First-principles data

Compound, Space group, Case, Method, Remark, Result, experimental value
GaBAs2, I-42d, "neutral missing As atom, 64-atom cell", HSE06, -, calculated largest energy gap near the Fermi level 1.220 eV; calculated E_LUMO − E_HOMO 0.000 eV, -
GaAl2P2Sb, I-4m2, -, HSE06, -, calculated largest energy gap near the Fermi level 1.626 eV; calculated E_LUMO − E_HOMO 1.626 eV, -
LiTiP2O7 (lithium titanium pyrophosphate), P2_1, -, vdW-DF-C09, -, calculated largest energy gap near the Fermi level 3.432 eV; calculated E_LUMO − E_HOMO 0.126 eV, -
sinoite (disilicon dinitride oxide), -, "Sb atom occupying an O lattice site, 25% Sb", HSE06, -, calculated largest energy gap near the Fermi level 2.256 eV; calculated E_LUMO − E_HOMO 1.238 eV; total spin magnetic moment of the cell 1 μB, -
KSb4F13, I-4, "neutral missing F atom (site 3 of 4), 36-atom cell", PBEsol, -, calculated largest energy gap near the Fermi level 2.358 eV; calculated E_LUMO − E_HOMO 0.972 eV, -
La2Sn2O7 (lanthanum stannate), Fd-3m, -, DD-r2SCANH, -, calculated largest energy gap near the Fermi level 5.572 eV; calculated E_LUMO − E_HOMO 5.572 eV, band gap 4.5 eV (pyrochlore)
eulytite (bismuth orthosilicate), -, -, DD-PBE0, -, calculated largest energy gap near the Fermi level 6.092 eV; calculated E_LUMO − E_HOMO 6.092 eV, "optical gap 4.35 eV (single crystal, transmission cut-off wavelength)"
Al2Ca3P4, C2/c, "Pb atom occupying an Al lattice site, 1 in 8", HSE06, -, calculated largest energy gap near the Fermi level 0.759 eV; calculated E_LUMO − E_HOMO 0.494 eV; total spin magnetic moment of the cell 1 μB; largest atomic spin magnetic moment 0.120 μB, -
chalcopyrite cadmium germanium phosphide, I-42d, "Nb atom occupying a Ge lattice site, 1 in 8", PBEsol, doubtful, calculated largest energy gap near the Fermi level 0.496 eV, undoped CdGeP2 (I-42d): band gap 1.8 eV
scheelite-type strontium molybdate, I4_1/a, -, DD-r2SCANH, -, calculated largest energy gap near the Fermi level 6.656 eV; calculated E_LUMO − E_HOMO 6.656 eV, -
AgNCO, R-3, "P atom occupying a N lattice site, 1 in 6", r2SCAN, doubtful, calculated largest energy gap near the Fermi level 1.775 eV, -
Zn2Cd3Mg3O8, Amm2, -, WC, -, calculated largest energy gap near the Fermi level 0.509 eV; calculated E_LUMO − E_HOMO 0.509 eV, -
TaGd3O7, C222_1, "F atom occupying an O lattice site (site 3 of 5), 1 in 28", PBE0, -, calculated largest energy gap near the Fermi level 4.438 eV; calculated E_LUMO − E_HOMO 1.384 eV; largest atomic spin magnetic moment 6.937 μB, -
V2InYO8, I-4m2, "Nb atom occupying a vanadium lattice site (site 2 of 2), 1 in 6", DD-r2SCANH, -, calculated largest energy gap near the Fermi level 5.221 eV; calculated E_LUMO − E_HOMO 5.221 eV, -
Cs3IrF6, C2/m, "neutral O interstitial, 30-atom cell", HSE03, -, calculated largest energy gap near the Fermi level 1.530 eV; calculated E_LUMO − E_HOMO 1.079 eV; total spin magnetic moment of the cell 2 μB, -
KAgCO3 (potassium silver carbonate), Pcca, -, HSE06, -, calculated largest energy gap near the Fermi level 3.835 eV; calculated E_LUMO − E_HOMO 3.835 eV, -
GeBiTe3, P-31m, -, HSE06+D3(BJ), -, calculated largest energy gap near the Fermi level 0.942 eV; calculated E_LUMO − E_HOMO 0.942 eV, -
SrBaNCl, R3m, -, HSE06, -, calculated largest energy gap near the Fermi level 2.533 eV; calculated E_LUMO − E_HOMO 2.533 eV, -
chalcopyrite zinc silicon phosphide, -, -, HSE06, -, calculated largest energy gap near the Fermi level 1.980 eV; calculated E_LUMO − E_HOMO 1.980 eV, "band gap 2.13 eV (chalcopyrite, 300 K, pseudodirect, undoped)"
Ga2Te5 (digallium pentatelluride), I4/m, "Cd atom occupying a Te lattice site (4-fold site), 1 in 20", TM, -, calculated largest energy gap near the Fermi level 1.097 eV; calculated E_LUMO − E_HOMO 1.097 eV, "Ga2Te5 (I4/m): smallest direct gap 1.36 eV (film, optical absorption corrected for scattering)"
Zn7S5Te2, Cm, "neutral S self-interstitial, 28-atom cell", PBEsol, doubtful: it relaxed to a cell whose proportions differ from the given one's by over 8%, calculated largest energy gap near the Fermi level 0.984 eV; calculated E_LUMO − E_HOMO 0.984 eV, -
Mg3Cd2Zn3O8, Pm, "neutral Mg vacancy (site 3 of 3), 32-atom cell", r2SCAN+D3(BJ)-ATM, -, calculated largest energy gap near the Fermi level 0.826 eV; calculated E_LUMO − E_HOMO 0.000 eV, -
PdCa4N2, Cmcm, "As atom occupying a N lattice site, 12.5% As", HSE06, -, calculated largest energy gap near the Fermi level 0.497 eV; calculated E_LUMO − E_HOMO 0.497 eV, -
Zn2HgCdSe4, P-42m, -, M06-SX, -, calculated largest energy gap near the Fermi level 1.510 eV; calculated E_LUMO − E_HOMO 1.510 eV, -